Computed values

r2SCAN gives Pt1 S1 Sn1 (Pca21) an elastic modulus c44 of 57.3 GPa, an elastic modulus c55 of 55.8 GPa and an elastic modulus c66 of 58.4 GPa.
r2SCAN with spin–orbit coupling gives SrCuAs (P63/mmc) (remark: The undoped crystal's own electrons and holes change the coefficient by 10 μV/K or more up to 10¹⁹ per cm³ at 300 K, up to 10¹⁹ at 600 K and up to 10²⁰ at 900 K, and the second set's often at heavier doping and lower temperature too. Those values hang on the gap, and on giving electrons and holes the same relaxation time. r2SCAN usually makes a gap too narrow. HSE06 gives these bands a gap of 0.49 eV) a 300 K conductivity-to-relaxation-time ratio (undoped) of 0.59 ×10¹⁸ per Ω m s, a 600 K conductivity-to-relaxation-time ratio (undoped) of 3.2 ×10¹⁸ per Ω m s and a 900 K conductivity-to-relaxation-time ratio (undoped) of 7.4 ×10¹⁸ per Ω m s.
r2SCAN gives tetragonal Fe3B (I-4) a phonon free energy at 50 K of 53 meV atom⁻¹, a phonon free energy at 100 K of 52 meV atom⁻¹, a phonon free energy at 200 K of 42 meV atom⁻¹, a phonon free energy at 298 K of 24 meV atom⁻¹, a phonon free energy at 600 K of -72 meV atom⁻¹ and a phonon free energy at 1000 K of -256 meV atom⁻¹.
r2SCAN gives rock-salt vanadium(III) nitride (Fm-3m) an upper limit of the phonon spectrum of 604 cm^-1, a phonon band center of 363 cm^-1, a Debye temperature θD from the average phonon frequency of 696 K, a largest gap in the phonon spectrum of 65 cm^-1, a ZPE of 67.5 meV atom⁻¹ and a specific heat cv at 298 K of 0.586 J/g·K. Experiment gives VN (Fm-3m) a Debye temperature of 527 K (NaCl type, 298 K, diffraction, X-ray Debye-Waller factors).
r2SCAN predicts that HfTiO4 (P-1) has a square root of the per-axis mean-square displacement (MSD) of Hf at 298 K of 0.059 Å, a square root of the per-axis mean-square displacement (MSD) of Ti at 298 K of 0.062 Å and a square root of the per-axis mean-square displacement (MSD) of O at 298 K of 0.075 Å.
r2SCAN predicts that In5 P3 S3 (Pmm2) has an index of refraction for a-polarized light of 2.720, a nb of 2.664 and a refractive index for light polarized along the c axis of 2.678.
HSE06 with spin–orbit coupling predicts that conduction-band electrons in ordered Mg0.5Cd0.5SiAs2 (I-4) has a thermopower at 600 K for a doping level of 1e+18 cm⁻³ of -492 μV K⁻¹, a thermopower at 600 K for a doping level of 1e+19 cm⁻³ of -301 μV K⁻¹, a thermopower at 600 K for a doping level of 1e+20 cm⁻³ of -160 μV K⁻¹ and a thermopower at 600 K for a doping level of 1e+21 cm⁻³ of -78 μV K⁻¹.
r2SCAN gives ordered Ba0.5Sr0.5Al2O4 (Imm2) a highest electromechanical coupling k² in the thickness-shear mode of 7.1 %, a largest effective transverse piezoelectric coefficient of a clamped film of 0.75 C/m2 and a highest piezoelectric harvester figure of merit of 6.0 GPa.
r2SCAN gives Hf1 Nd2 S5 (Pnma) (600 K) a phonon frequency below which 50% of the heat is carried of 45 cm^-1 and a phonon frequency below which 90% of the heat is carried of 114 cm^-1.
r2SCAN+rVV10 predicts that demicheleite-(Cl) (bismuth thiochloride) (Pnma) has an average on-site IFC (Bi) of 113 N/m, an average on-site IFC (S) of 121 N/m and an average on-site IFC (Cl) of 40 N/m.
r2SCAN+rVV10 and r2SCAN predicts that Ge1 Pb2 S4 (P21/c) has a frequency of the strongest IR mode of 380 cm^-1, an intensity of the strongest infrared line of 289 km/mol, a total infrared absorption intensity of 3173 km/mol and a highest polar longitudinal optical phonon frequency of 419 cm^-1.
r2SCAN+rVV10 and r2SCAN gives Ba1 Ca2 P2 (P-3m1) a Fröhlich coupling constant α for electrons of 1.55, a binding energy of the electron polaron of 49 meV, an electron polaron mass of 0.82 m_0 and an average longitudinal optical (LO) phonon energy of 31 meV.
HSE06 with spin–orbit coupling gives p-type carriers in paraelectric hexagonal YGaO3 a thermopower at 600 K for a doping level of 1e+18 cm⁻³ of 724 μV K⁻¹, a thermopower at 600 K for a doping level of 1e+19 cm⁻³ of 527 μV K⁻¹, a thermopower at 600 K for a doping level of 1e+20 cm⁻³ of 334 μV K⁻¹ and a thermopower at 600 K for a doping level of 1e+21 cm⁻³ of 180 μV K⁻¹.
r2SCAN predicts that PN2H (P212121) has an elastic modulus c11 of 159 GPa, an elastic modulus c12 of -25.9 GPa, an elastic modulus c13 of 44.2 GPa, an elastic modulus c22 of 140 GPa, an elastic modulus c23 of 76.5 GPa and an elastic modulus c33 of 165 GPa.
r2SCAN gives Li1 O9 P3 Pb1 (P-1) an electronic part of the relative permittivity (εel) of 2.89, an ε0 − ε∞ of 7.68, a refractive index n of 1.70, a Δn of 0.031, a reflectivity below the band gap of 0.067 and an electronic polarizability αe of 16.4 Å³ per formula unit.
r2SCAN with spin–orbit coupling predicts that As4 Hf2 Ni1 Pd3 Zr1 (Pm) (remark: The undoped crystal's own electrons and holes change the coefficient by 10 μV/K or more up to 10²⁰ per cm³ at 300 K, up to 10²¹ at 600 K and up to 10²¹ at 900 K, and the second set's often at heavier doping and lower temperature too. Those values, of which some even have their sign reversed, hang on the overlap, and on giving electrons and holes the same relaxation time. r2SCAN can close a real gap. HSE06 gives these bands no gap) has an undoped Seebeck coefficient α at 300 K (scattering rate ∝ DOS) of 5 μV K⁻¹, an undoped Seebeck coefficient α at 600 K (scattering rate ∝ DOS) of 4 μV K⁻¹ and an undoped Seebeck coefficient α at 900 K (scattering rate ∝ DOS) of 7 μV K⁻¹.
r2SCAN gives Al2Ge2O7 (C2/c) a rate of change of the top mode's frequency with pressure of 4.0 cm-1/GPa, a Grüneisen parameter of the highest-frequency mode of 0.47 and a K of 116 GPa.
r2SCAN gives Br1 Mo1 S1 (F-43m) a highest electromechanical coupling k² in the thickness-shear mode of 0.8 %, a largest effective transverse piezoelectric coefficient of a clamped film of 0.16 C/m2 and a highest piezoelectric harvester figure of merit of 0.34 GPa.
r2SCAN+rVV10 gives 2H-niobium(IV) sulfide a first moment of the normalized niobium partial phonon density of states of 195 cm^-1 and a first moment of the normalized sulfur partial phonon density of states of 280 cm^-1.
r2SCAN+U gives Y2CoTiO6 (P21/c) an average on-site IFC (Y) of 215 N/m, an average on-site IFC (Co) of 181 N/m, an average on-site IFC (Ti) of 350 N/m and an average on-site IFC (O) of 183 N/m.
r2SCAN predicts that B2 Ni1 Ta1 (Pnma) has an rms displacement u_rms of Ta along [100] at T = 298 K of 0.051 Å, an rms displacement of Ta along the b axis at 298 K of 0.046 Å, a u_rms of Ta along c at 298 K of 0.047 Å, an rms displacement u_rms of Ni along [100] at T = 298 K of 0.052 Å, an rms displacement of Ni along the b axis at 298 K of 0.060 Å and a u_rms of Ni along c at 298 K of 0.051 Å.
r2SCAN gives Ba1 Lu2 O4 (Pnma) a compliance coefficient S11 (0 K) of 5.77 1/TPa, a compliance coefficient S22 (0 K) of 4.26 1/TPa, a compliance coefficient S33 (0 K) of 5.92 1/TPa, a compliance coefficient S12 (0 K) of -0.84 1/TPa, a compliance coefficient S13 (0 K) of -2.00 1/TPa and a compliance coefficient S23 (0 K) of -1.35 1/TPa.
r2SCAN+rVV10 gives K3 P2 Sc1 (Ibam) (600 K) a lattice thermal conductivity along the a axis within a single 100 nm grain of 0.56 W/mK, a lattice thermal conductivity along the b axis within a single 100 nm grain of 0.61 W/mK and a grain-interior phonon thermal conductivity parallel to c at 100 nm grain size of 0.96 W/mK.
r2SCAN predicts that Ba3Ho4O9 (R32) has a cell volume per atom of 16.8 Å3/atom. As measured, Ba3Ho4O9 (R3) has a volume of 16.86 Å³/atom (diffraction).
PBEsol+U gives alpha-copper divanadate an elastic modulus c44 of 35.9 GPa, an elastic modulus c55 of 34.7 GPa and an elastic modulus c66 of 41.4 GPa.
r2SCAN predicts that Be1 Ge1 P2 (I-42d) (300 K) has a κL,a of 66 W/mK, a κ_lat (b axis) of 66 W/mK and a phonon thermal conductivity parallel to c of 70 W/mK.
r2SCAN gives B12 Mg1 Si2 (Pnma) (600 K) a cubic-to-harmonic force ratio in percent at classical thermal displacements of 17, a percent 4-phonon contribution to τ⁻¹ of heat-carrying phonons of 7 and a coherences' conductivity κC as a percentage of total lattice thermal conductivity of 8.
r2SCAN+rVV10 predicts that rhombohedral bismuth(III) iodide has a shortest Bi–I bond length of 3.08 Å.
r2SCAN+rVV10 predicts that ThSe3 (P21/m) (at 300 K) has a lattice thermal conductivity along the a axis within a single 100 nm grain of 2.3 W/mK, a lattice thermal conductivity along the b axis within a single 100 nm grain of 3.1 W/mK and a grain-interior phonon thermal conductivity parallel to c at 100 nm grain size of 0.42 W/mK.
HSE06 with spin–orbit coupling gives conduction-band electrons in aluminium tetraoxycarbide (Cmc21) a thermopower at 900 K for a doping level of 1e+18 cm⁻³ of -518 μV K⁻¹, a thermopower at 900 K for a doping level of 1e+19 cm⁻³ of -322 μV K⁻¹ and a thermopower at 900 K for a doping level of 1e+20 cm⁻³ of -143 μV K⁻¹.
r2SCAN predicts that lithium calcium orthosilicate (I-42m) has an elastic modulus c11 of 234 GPa, an elastic modulus c12 of 50.3 GPa, an elastic modulus c13 of 74.9 GPa, an elastic modulus c33 of 109 GPa, an elastic modulus c44 of 71.9 GPa and an elastic modulus c66 of 56.0 GPa.
r2SCAN+U and HSE06 gives F8 Mn1 Y2 (C2/m) a frequency of the strongest IR mode of 231 cm^-1, an intensity of the strongest infrared line of 951 km/mol, a total infrared absorption intensity of 3259 km/mol and a highest polar longitudinal optical phonon frequency of 530 cm^-1.